First-principles data

crystal & symmetry & case & method & remark & result & measured \\
\hline
cubic Cd$_{3}$Te$_{2}$Cl$_{2}$ & I2$_{1}$3, No. 199 & - & r2SCAN+D4 & - & net magnetization 0.00 Bohr magnetons per atom & - \\
Ruddlesden–Popper Fe$_{2}$Sr$_{3}$O$_{5}$F$_{2}$ & - & - & r2SCAN+U & - & density ρ 5.05 g/cm³; formation energy ΔE$_{cp}$ relative to the most competing phases 19 meV per atom & - \\
tetragonal CrKCsI$_{4}$ & P4$_{2}$/mmc, No. 131 & - & r²SCAN & - & volume per atom 48.4 A^3/atom & - \\
monoclinic MnCuF$_{4}$ & P2$_{1}$, No. 4 & - & r2SCAN+U & - & density ρ 4.77 g/cm³; formation energy ΔE$_{cp}$ relative to the most competing phases 17 meV per atom & - \\
tetragonal Mn$_{2}$EuKO$_{6}$ & P4/mmm, No. 123 & - & r²SCAN & the magnetic order is undecided & maximum local moment m$_{max}$ 6.07 Bohr magnetons; spontaneous magnetization 0.65 T; Fermi-level spin polarization magnitude 98 % & - \\
monoclinic FeRuO$_{5}$P & C2/c, No. 15 & - & r2SCAN+U & - & density ρ 4.90 g/cm³; formation energy ΔE$_{cp}$ relative to the most competing phases 93 meV per atom & - \\
GaSiSe & R-3m & - & r2SCAN+rVV10 & - & volume per atom 23.2 A^3/atom & - \\
hexagonal TaPbS$_{2}$ & P6$_{3}$/mmc, No. 194 & - & r²SCAN & - & net magnetization 0.00 Bohr magnetons per atom & - \\
tetragonal ScBa$_{2}$HO$_{3}$ & I4mm, No. 107 & - & r²SCAN & - & shear elastic modulus 44 GPa; elastic modulus 111 GPa & - \\
orthorhombic AuSmAs$_{2}$ & Pnma, No. 62 & - & the free ion's multiplets & - & effective magnetic moment of the free f ion at 300 K 1.6 Bohr magnetons & - \\
GaTe3Br3 & C2/m & no spin & r2SCAN+D4 & - & volume per atom 37.5 A^3/atom & - \\
TaNiPt2 & I4/mmm & - & r²SCAN & - & volume per atom 14.5 A^3/atom & - \\
KAsSeS & Pm & - & HSE06 & - & computed band gap E$_{g}$ 0.89 eV & - \\
K9Pb & P4/nmm & - & r²SCAN & - & density ρ 1.32 g/cm³; formation energy ΔE$_{cp}$ relative to the most competing phases 70 meV per atom; cohesive energy (E$_{coh}$) 1.05 eV atom⁻¹; Fermi-level density of states 0.78 per eV per atom & - \\
monoclinic BiTlO$_{2}$ & P2$_{1}$/m, No. 11 & - & r2SCAN+rVV10 & - & enthalpy of formation -1.07 eV atom⁻¹ & - \\
tetragonal Cu$_{2}$SrSi$_{2}$ & I4/mmm, No. 139 & - & r²SCAN & - & density ρ 5.21 g/cm³; cohesive energy (E$_{coh}$) 4.16 eV atom⁻¹; Fermi-level density of states 0.307 per eV per atom & - \\
orthorhombic Rh$_{2}$Sb & Pnma, No. 62 & - & r²SCAN & - & density ρ 11.28 g/cm³; cohesive energy (E$_{coh}$) 4.85 eV atom⁻¹; Fermi-level density of states 0.62 per eV per atom & - \\
HfCo3Si2 & P6/mmm & - & r²SCAN & - & enthalpy of formation -0.56 eV atom⁻¹ & - \\
Er11Au3 & P21/m & - & PBEsol & - & enthalpy of formation -0.40 eV atom⁻¹ & - \\
hexagonal GaCuTi & P6$_{3}$/mmc, No. 194 & spin polarisation off & r²SCAN & - & bulk modulus B$_{0}$ 138 GPa & - \\
GeF2 & P3121 & - & HSE06 & - & computed band gap E$_{g}$ 4.62 eV & - \\
rhombohedral RhLi$_{3}$Ge & R3m, No. 160 & - & PBEsol & - & enthalpy of formation -0.41 eV atom⁻¹ & - \\
GdPdSb & P63mc & - & PBE & - & density ρ 9.20 g/cm³; formation energy ΔE$_{cp}$ relative to the most competing phases 24 meV per atom; cohesive energy (E$_{coh}$) 4.44 eV atom⁻¹; Fermi-level density of states 0.10 per eV per atom & - \\
antifluorite Li$_{2}$Se & - & - & r2SCAN+rVV10 & - & volume per atom 17.7 A^3/atom & volume 18.05 Å³/atom (diffraction) \\